[r²SCAN] CsTaF3 in Pm-3m: volume = 16.5 Å³/atom
[rev-vdW-DF2] Pt in I4/mmm: volume = 15.6 Å³/atom; vs observed: Pt (Fm-3m): volume 15.09 Å³/atom (diffraction)
[r²SCAN] CoRu2Cu in P4/mmm: volume = 12.5 Å³/atom
[AM05] YBO2Se in Cmc21: volume = 19.2 Å³/atom
[PET-OMAD-S (machine-learned potential)] Li2Pb2S3 in C2/m: volume = 22.4 Å³/atom
[PET-OMat-S (machine-learned potential)] NbTi4Mo in P3m1: volume = 16.8 Å³/atom
[r²SCAN] wurtzite GaP in P63mc: volume = 20.2 Å³/atom; vs observed: GaP (F-43m): volume 20.24 Å³/atom (diffraction)
[HISS] Mg2Pb3S3Se2 in R-3m, +2% biaxial strain in the (10-10) plane: volume = 24.4 Å³/atom